Calculated properties

- tetragonal Fe1 La2 O6 Ti1 [P4/mmm], at 3 GPa: AM05 net magnetization 0.33 μB per atom
- NbAs [I41md]: MACE-MPA-0+D3(BJ) (machine-learned potential) average volume per atom 16.9 Å3/atom; vs experimental value: volume = 17.39 Å³/atom (diffraction)
- monoclinic S7 Se1 Sn4 [Pm]: PBE+D3(BJ) average volume per atom 22.9 Å3/atom
- triclinic As2 Cs1 F12 Tl1 [P-1], -1.2% equibiaxial strain in (001): PET-MAD-S 1.6 (machine-learned potential) ΔE vs. the undeformed cell 0.411 meV per atom, mean biaxial stress (tension positive) -0.343 GPa
- tetragonal Hf2 La1 Na1 O6 [P4/mmm], at 12 GPa: DFT-PBE theoretical bandgap energy 3.72 eV
- 21R-silicon carbide [R3m], +0.8% equibiaxial strain in (0001): Tersoff (force field) average volume per atom 10.5 Å3/atom; vs experimental value: unstrained SiC (P3m1): volume = 10.34 Å³/atom (diffraction)
- trigonal Ge7 Si1 Sn4 [P3m1]: r2SCAN+rVV10 electronic density of states near the Fermi level (within about 0.4 eV) 0.106 states/eV per atom
- trigonal As1 Mn1 Sb1 V1 [P3m1]: DFT (r2SCAN) electronic density of states near the Fermi level (within about 0.2 eV) 0.551 states/eV per atom, ⟨v_F⟩ 3.149 10⁵ m/s, spin polarisation near the Fermi level 20.50 %, largest single-site spin moment (m_max) 3.182 μ_B